Computed values

[PBE] tetragonal PbTi2SnO6 (P4/mmm, no. 123), external pressure of 3 GPa: calculated smallest direct gap = 1.282 eV
[HSE06] Sn4S2SeTe, 2D form, in the Ge4S2SeTe lattice: calculated smallest direct gap = 1.551 eV
[PBEsol] trigonal InGaAs2 (P3m1, no. 156): atomic volume = 25.4 A^3/atom
[PBE] monoclinic GeSi3O8 (P2/m, no. 10), uniaxially strained by -3.6% along [100]: energy difference ΔE with respect to the unstrained lattice = 9.766 meV/atom, longitudinal stress in uniaxial tension (+) or compression (−) = -10.07 GPa
[WC] orthorhombic TiSiO4 (Cmmm, no. 65): calculated band gap Eg = 1.01 eV
[CHGNet 0.3.0 (machine-learned potential)] monoclinic La2TaAsO8 (Cm, no. 8), biaxially strained by -2% in the (001) plane: atomic volume = 13.0 A^3/atom
[PBE+U] Eu3Au8Sn4 (P63mc): net magnetization = 1.43 μB per atom
[PBE] MnFeNi6 (P4/mmm), +1.5% biaxial strain in the (100) plane, other dimensions held: net magnetization = 1.28 μB per atom
[MACE-MPA-0 (machine-learned potential)] cubic BaSnO3 (Pm-3m): atomic volume = 14.6 A^3/atom; vs lab value: volume 13.87 Å³/atom (diffraction)
[LDA (VWN)] A15 Zr3Sn (Pm-3n, no. 223): density of states within about 0.2 eV of the Fermi energy = 1.423 states/eV per atom
[PET-OMAD-S (machine-learned potential)] trigonal ScBAlN3 (P3m1, no. 156): elastic modulus C11 = -55.60 GPa, elastic modulus C12 = 471.5 GPa, elastic modulus C13 = 106.8 GPa, elastic modulus C33 = 473.1 GPa, elastic modulus C44 = -659.6 GPa
[PBE+D3(BJ)] In3GaSe2S2 (P3m1), +3% biaxial strain in the (0001) plane, other dimensions held: average nearest-neighbor distance ⟨dNN⟩ = 2.583 Å, shortest center-to-vertex distance in the Ga coordination polyhedron = 2.480 Å, longest Ga–X distance (X = first-shell neighbor) = 2.634 Å
[PBE] cuprite Cu2O: calculated smallest direct gap = 0.418 eV; vs lab value: band gap 2.1 eV (cuprite)
[PBE] Sc2RuFeO6 (R3): formation energy = -2.23 eV atom⁻¹
[PBE+D3(BJ)] Al4Te3 (R-3m): density of states within about 0.2 eV of the Fermi energy = 0.369 states/eV per atom
[PBEsol] NiCuAl2 (P4/mmm), +2.4% biaxial strain in the (001) plane: atomic volume = 12.4 A^3/atom
[PET-OMAD-S (machine-learned potential)] monoclinic Al2TaVO8 (P2, no. 3): softest optical mode frequency at q = 0 (negative if unstable) = 134.4 cm-1
[PBEsol] paraelectric LiNbO3, uniaxial strain ∥ [1-100]: +3%, transverse dimensions constant: average nearest-neighbor distance ⟨dNN⟩ = 1.990 Å, shortest center-to-vertex distance in the Nb coordination polyhedron = 1.978 Å, longest Nb–X distance (X = first-shell neighbor) = 2.001 Å
[WC] orthorhombic Co3Pd (Pmm2, no. 25): net magnetization = 1.34 μB per atom
[PBE] rhombohedral CuO (R-3m, no. 166), in the NiO lattice: average nearest-neighbor distance ⟨dNN⟩ = 2.096 Å, average nearest-neighbor distance at the 6-coordinate Cu site = 2.096 Å
[r2SCAN] FeSi-type RuSi: calculated band gap Eg = 0.29 eV; vs lab value: band gap 0.31 eV (activated resistivity)
[rev-vdW-DF2] orthorhombic Cr2OSCl2 (Pmm2, no. 25): calculated band gap Eg = 0.27 eV
[PBE] tetragonal La2RuAlO6 (P4/mmm, no. 123): net magnetization = 0.07 μB per atom
[PBEsol] orthorhombic GeSiO4 (Cmmm, no. 65), biaxially strained by +2% in the (001) plane: atomic volume = 8.9 A^3/atom
[PBEsol] tetragonal LiPt6Pd (P4/mmm, no. 123), uniaxially strained by -3% along [001]: density of states within about 0.2 eV of the Fermi energy = 0.992 states/eV per atom, energy difference ΔE with respect to the unstrained lattice = 7.177 meV/atom, longitudinal stress in uniaxial tension (+) or compression (−) = -5.431 GPa
[WC] Ba2Bi2O5 (P21/c): effective mass of electrons = 0.67 m_0
[WC] orthorhombic La2NBr3 (Ibam, no. 72), external pressure of 3 GPa: direction-averaged hole mass mh (harmonic mean) = 0.721 m_0
[PBEsol] orthorhombic W3MoSi8 (Cmmm, no. 65), biaxially strained by +1% in the (100) plane (remark: doubtful: the average over energy may be far from the value at the Fermi level itself, and can even change the other way): density of states within about 0.4 eV of the Fermi energy = 0.131 states/eV per atom
[PBE] cubic VFeSb, in the NbFeSb lattice: calculated smallest direct gap = 0.803 eV
[SevenNet-l3i5 (machine-learned potential)] LaTaO4 (P-4m2), on the lattice of YTaO4 (remark: doubtful; without LO-TO splitting): top zone-centre optical mode = 717 cm-1; vs lab value: unstrained LaTaO4 (P21/c): highest zone-centre phonon 832 cm⁻¹ (polycrystal, 97.5% dense, infrared reflectivity fit)
[SevenNet-0 (machine-learned potential)] t-Te (remark: doubtful: it relaxed to a cell whose proportions differ from the given one's by over 8%): bulk modulus = 50 GPa; vs lab value: bulk modulus 19.4 GPa (trigonal chain structure, high-pressure x-ray diffraction)
[r2SCAN] monoclinic B2NAs (Pm, no. 6): density of states within about 0.4 eV of the Fermi energy = 0.111 states/eV per atom